crystal	symmetry	method	remark	result	lab value
Ni2 Pt1 Rh1	I-4m2, no. 119	r²SCAN	-	elastic constant (C11) 308 GPa; elastic constant (C12) 208 GPa; elastic constant (C13) 185 GPa; elastic constant (C33) 353 GPa; elastic constant (C44) 126 GPa; elastic constant (C66) 148 GPa	-
Ag1 Pt3 Sb4 Sr2	P-4m2, no. 115	r²SCAN	-	formation energy -0.78 eV/atom	-
ScMg15	P-6m2	r²SCAN	-	field gradient Vzz (Sc) 0.72 ×10²¹ V/m²; field gradient's asymmetry (Sc) 0.00; quadrupole coupling size (Sc) 3.82 MHz; highest NQR line (Sc) 0.819 MHz	-
ScFe2Pd8	C2/m	r²SCAN	-	plasma frequency 3.29 eV; rms Fermi velocity 3.53 ×10⁵ m/s; resistivity times mean free path 20.4 ×10⁻¹⁶ Ω m²; lowest plasma frequency 3.04 eV; highest plasma frequency 3.60 eV; resistivity times mean free path along best axis 17.5 ×10⁻¹⁶ Ω m²	-
Li5 Mn6 O12	P1, no. 1	r2SCAN+U	-	largest spin moment within a sphere 3.30 μB	-
B1 Cu1 Se2	C2/m, no. 12	r²SCAN	-	elastic constant (C46) 0.2 GPa	-
La1 Po2 Rb1	R-3m, no. 166	r2SCAN + SOC	-	valence spin splitting 0.00 meV; valence spin splitting coefficient α 0.00 eV Å; conduction spin splitting 0.00 meV; conduction spin splitting coefficient α 0.00 eV Å	-
hexagonal perovskite Ba3ZnIr2O9	-	HSE06	-	sizes of the largest moments within atomic spheres (Ir) 0.40 μB; sizes of the largest moments within atomic spheres (O) 0.14 μB	-
Zr6BiSb	Pm-3	r²SCAN	-	electrons per atom (filled shells, Sb 5s) 1.5; band centre from the Fermi level (filled shells, Sb 5s) -10.32 eV; electrons per atom (filled shells, Sb 5p) 3.6; band centre from the Fermi level (filled shells, Sb 5p) -3.85 eV	-
Ni1 S6 V2	C2/m, no. 12	r2SCAN+rVV10	metallic, and in good metals electrons carry most of the heat	bulk over shear modulus 1.75; longitudinal sound speed 4.71 km/s; transverse sound speed 2.68 km/s; mean sound speed 2.98 km/s; Debye temperature 345 K; minimum lattice thermal conductivity 0.85 W/(m K)	-
C4H5N2SCl	Cmcm, no. 63	r2SCAN+rVV10	-	electron mass (along c) 4.9 m_e; electron mass (along a) 5.4 m_e; electron mass (along b) 6.7 m_e	-
Sr2IrPt3As4	P-4m2	r²SCAN	-	mean Bader charge (Sr) 1.44 e; mean Bader charge (Ir) -0.55 e; mean Bader charge (Pt) -0.73 e; mean Bader charge (As) -0.04 e	-
Cu3 Pt1 Ti8	P4/mmm, no. 123	r²SCAN	-	reflectance (450 nm) 56 %; reflectance (550 nm) 62 %; reflectance (633 nm) 61 %; reflectance (650 nm) 61 %	-
Br12 Pb3 Tl5	P-62m, no. 189	r2SCAN+rVV10	-	bulk modulus 16 GPa	-
Mg5Pd	Pmma	r²SCAN	-	interband ε2 (3 eV) 4.3; interband ε2 (5 eV) 1.8	-
HgMn2SnCl8	P2/m	r2SCAN+U+rVV10	-	distance to the next valence band of its spin 0.03 eV	-
Ca3In4Al2	C2/m	r²SCAN	-	states at the Fermi level per eV per atom of its element (Ca 3d) 0.44; states at the Fermi level per eV per atom of its element (In 5s) 0.038; states at the Fermi level per eV per atom of its element (In 5p) 0.41; states at the Fermi level per eV per atom of its element (Al 3p) 0.19	-
Br12 C1 Sc7	R3, no. 146	HSE06	-	computed least direct gap 0.60 eV	-
Ga1 P1 Sc4 Se2	P2/m, no. 10	r²SCAN	-	states at the Fermi level per eV per atom of its element (Sc 3d) 0.34; states at the Fermi level per eV per atom of its element (Ga 4s) 0.002; states at the Fermi level per eV per atom of its element (Ga 4p) 0.32; states at the Fermi level per eV per atom of its element (P 3p) 0.046; states at the Fermi level per eV per atom of its element (Se 4p) 0.052	-
Pd6CuTe	C2/m	r²SCAN	-	permittivity at 633 nm (ε1) -9.9; permittivity at 633 nm (ε2) 21	-
Ir1 S4 Sn1	P2/m, no. 10	r2SCAN+rVV10	-	elastic constant (C44) 4.8 GPa; elastic constant (C55) 12.8 GPa; elastic constant (C66) 55.5 GPa; elastic constant (C15) 0.8 GPa; elastic constant (C25) -14.6 GPa; elastic constant (C35) 1.6 GPa	-
Ba1 In1	Cmcm, no. 63	r²SCAN	-	shear modulus 16.3 GPa; Young's modulus 39.8 GPa; Poisson ratio 0.22; density 5.74 g/cm³; hydrostatic bulk modulus 24.0 GPa; universal anisotropy index 0.42	-
Pb3(SeO3)2I2	C2/c	r²SCAN	-	bulk over shear modulus 1.50; longitudinal sound speed 2.48 km/s; transverse sound speed 1.47 km/s; mean sound speed 1.63 km/s; Debye temperature 173 K; minimum lattice thermal conductivity 0.38 W/(m K)	-
C12H14FeN4O6	P-1, no. 2	r2SCAN+rVV10	-	elastic constant (C24) 2.1 GPa; elastic constant (C25) -3.6 GPa; elastic constant (C26) -3.6 GPa; elastic constant (C34) -0.6 GPa; elastic constant (C35) -14.5 GPa; elastic constant (C36) -5.8 GPa	-
B6 Cr2 Eu1	Immm, no. 71	r²SCAN	-	field gradient Vzz (Eu) -10.6 ×10²¹ V/m²; field gradient's asymmetry (Eu) 0.92; quadrupole coupling size (Eu) 231 MHz; highest NQR line (Eu) 62.0 MHz; field gradient Vzz (Cr) 4.84 ×10²¹ V/m²; field gradient's asymmetry (Cr) 0.64	-
RbVO3	Pbcm	HSE06	-	computed band gap 4.68 eV	band gap = 3.1 eV (powder, 295 K, diffuse reflectance)
CaLaPtAu	Amm2	r²SCAN	-	reflectance (450 nm) 43 %; reflectance (550 nm) 38 %; reflectance (633 nm) 34 %; reflectance (650 nm) 38 %	-
Li1 O2 Pd1	P-1, no. 2	r²SCAN	-	nearest neighbours (Li–O) 1.89 Å; nearest neighbours (Pd–O) 2.02 Å	-
ThCr2Si2-type KNi2Se2	-	r²SCAN	-	elastic constant (C11) 93.2 GPa; elastic constant (C12) 23.8 GPa; elastic constant (C13) 27.5 GPa; elastic constant (C33) 59.2 GPa; elastic constant (C44) 21.4 GPa; elastic constant (C66) 32.1 GPa	-
NiAs-type TiSe	P63/mmc	r²SCAN	-	states at the Fermi level 0.56 per eV per atom	-
Co1 Ge1 U1	Pnma, no. 62	r²SCAN	-	magnetisation 0.25 T; spin polarisation at Fermi level 44 %	saturation moment per atom = 0.01667 μB (orthorhombic TiNiSi-type, single crystal)
Sr2Pt4ZnAl3	P-4m2	r²SCAN	-	shear modulus 18.1 GPa; Young's modulus 51.4 GPa; Poisson ratio 0.42; density 9.30 g/cm³; hydrostatic bulk modulus 104 GPa; universal anisotropy index 12	-